DFT-PBE gives Mg4As2O9 [P-3] (at 4 GPa) a lattice parameter a of 5.038 Å, a c of 13.51 Å, a mass per unit volume of 4.374 g/cm^3, an average nearest-neighbor distance ⟨dNN⟩ of 1.885 Å, a minimum distance from As to its nearest neighbors of 1.773 Å and a largest As–ligand distance in the first coordination shell of 1.942 Å.
DFT-PBE gives cubic ReSTe [F4̄3m, no. 216] an atomic volume of 22.0 A^3/atom. Experiment gives ReSTe (F-43m) a volume of 21.11 Å³/atom (296 K, diffraction).
DFT-HSE06 predicts that monoclinic ordered CdSe₀.₃₇₅Te₀.₆₂₅ [Pm, no. 6] (Pm site ordering, fraction of unlike pairs = 54%) has a calculated smallest valence-to-conduction band gap at the same k-point of 1.233 eV.
SevenNet-0 (machine-learned potential) gives zinc-blende AlSb (+3% strain along [001], no Poisson relaxation) a strain energy per atom of 5.656 meV atom⁻¹ and a uniaxial tensile stress (negative in compression) of 1.960 GPa.
rSCAN predicts that monoclinic In₂GaYN₄ [Pm, no. 6] has a harmonic mean of the directional hole effective masses of 1.929 mₑ.
PET-OMAD-S (machine-learned potential) predicts that tetragonal Ba₃Lu₂S₆ [I4/mmm, no. 139] has a formation enthalpy of -1.99 eV per atom.
PBE0 gives Cd2Sn4S3Se3 [P2/m] a calculated bandgap of 1.02 eV.
PBEsol+SOC gives Ag3Bi2SbS6 [P-3m1] (remark: doubtful: the gap is so narrow that the bands may be crossed or inverted) a calculated bandgap of 0.12 eV.
PW91 gives TiVO4 [I-4m2] (on the lattice of TiNbO4) a N(E) within ~0.2 eV of EF of 0.601 states/eV per atom, a spin polarization ratio near the Fermi energy of 99.89 % and a largest atomic spin magnetic moment of 1.028 Bohr magnetons.
DFT-PBEsol predicts that monoclinic Ag₆GeCrS₈ [Pm, no. 6] (-2% (010) biaxial strain) has a largest S–ligand distance in the first coordination shell of 2.492 Å and a strain perpendicular to the (010) plane of 2.835 %.
RPBE gives cubic Sc₃TiN₄ [Pm3̄m, no. 221] (remark: doubtful) a N(E) within ~0.2 eV of EF of 0.172 states/eV per atom.
GFN1-xTB (tight binding) predicts that hexagonal close-packed Ru has a lowest zone-centre optic mode frequency (negative when imaginary) of 157.7 1/cm.
PET-MAD-S 1.6 (machine-learned potential) gives tetragonal In₂AlAs₂Sb [I4̄m2, no. 119] a lowest zone-centre optic mode frequency (negative when imaginary) of 46.63 1/cm.
DFT-r2SCAN predicts that tetragonal Co₃Ag₃Sb₂ [P4mm, no. 99] (remark: doubtful: it includes the strain energy of another functional's geometry) has a formation enthalpy of 0.21 eV per atom.
PET-MAD-S 1.6 (machine-learned potential) predicts that orthorhombic ordered PdSn₀.₅Si₀.₅ [Pmn2₁, no. 31] has an atomic volume of 17.1 A^3/atom.
DFT-PBE predicts that rhombohedral NaYF₄ [R3̄m, no. 166] has an electron effective mass m* of 0.57 mₑ.